Measurements on Na2SnO3 (phase not stated) find a formation enthalpy of -276 kcal/mol, or -1.99 eV/atom (298 K). Na2SnO3 in C2/m, monoclinic was studied in DFT (r2SCAN), where its formation energy equals -1.9 eV per atom. Measurements on CaSeO4 (phase not stated) find a formation enthalpy of -265.25 kcal/mol (298 K). scheelite-type CaSeO4 was studied in r2SCAN+rVV10, where its formation energy equals -1.9 eV per atom. NaIrS2 in P6_3/mmc, hexagonal was studied in r2SCAN+rVV10, where its formation energy equals -0.8 eV per atom. Experimentally, CsPbI3 (Pnma) has a formation enthalpy of -538.9 kJ/mol (solution calorimetry in DMSO). Within r2SCAN+rVV10, α-CsPbI3 in Pm-3m is found to have a formation energy of -1.1 eV per atom.